Calculated properties

Q: What does DFT-HSE06 give for Au2ZnSiTe4 [I-4]?
A: The formation energy is -0.22 eV/atom.

Task: estimate the DFT-PBEsol result for MgHg3SeTe3 [#38].
Answer: formation energy -0.32 eV/atom

Q: What does WC give for WSn [P6/mmm] (remark: doubtful: it includes the strain energy of another functional's geometry)?
A: The formation energy is 0.35 eV/atom.

Q: What does DFT-PBEsol give for SrCoO6Br [#149]?
A: The formation energy is -1.01 eV/atom.

Q: What does DFT-PBEsol give for geikielite (MgTiO3) [R-3]?
A: The formation energy is -3.04 eV/atom.
Measurements on MgTiO3 (R-3) find a formation enthalpy of -1573 kJ/mol, or -3.2601 eV/atom (geikielite, rhombohedral, 298 K).

Q: What does MS2 give for ZrCuSn [#186] (remark: doubtful: it includes the strain energy of another functional's geometry)?
A: The formation energy is -0.51 eV/atom.

Q: What does r²SCAN+rVV10+SOC give for Hg3ZnSeTe3 [Cm] (remark: doubtful: it includes the strain energy of another functional's geometry)?
A: The formation energy is -0.28 eV/atom.

Q: What does DFT-PBEsol give for PbSn4SeTe4 [#139]?
A: The formation energy is -0.33 eV/atom.

Q: What does DFT-r2SCAN give for YLaIrZn [#216]?
A: The formation energy is -0.56 eV/atom.

Q: What does DFT-r2SCAN give for Zr2TiNbN4 [#139]?
A: The formation energy is -1.74 eV/atom.

Q: What does RPA@r²SCAN give for Zr2Co [#140]?
A: The formation energy is -0.21 eV/atom.
In the lab, it shows a formation enthalpy of -79.19 kJ/mol (298 K, direct synthesis calorimetry).

Task: estimate the MACE-MPA-0 (machine-learned potential) result for SrAu2AgZn2 [P-3m1].
Answer: formation energy -0.42 eV/atom

Task: estimate the r²SCAN+D3(BJ)-ATM+SOC result for HfZrS2Te2 [Cm] (remark: doubtful: it includes the strain energy of another functional's geometry).
Answer: formation energy -1.45 eV/atom

Q: What does rVV10 give for HfSn3S3Se5 [#156]?
A: The formation energy is -0.63 eV/atom.

Q: What does rev-vdW-DF2 give for Pb4GeSn3 [P-43m]?
A: The formation energy is 0.19 eV/atom.

Q: What does optPBE-vdW give for TaWMo2N4 [#38] (remark: doubtful: it includes the strain energy of another functional's geometry)?
A: The formation energy is -0.59 eV/atom.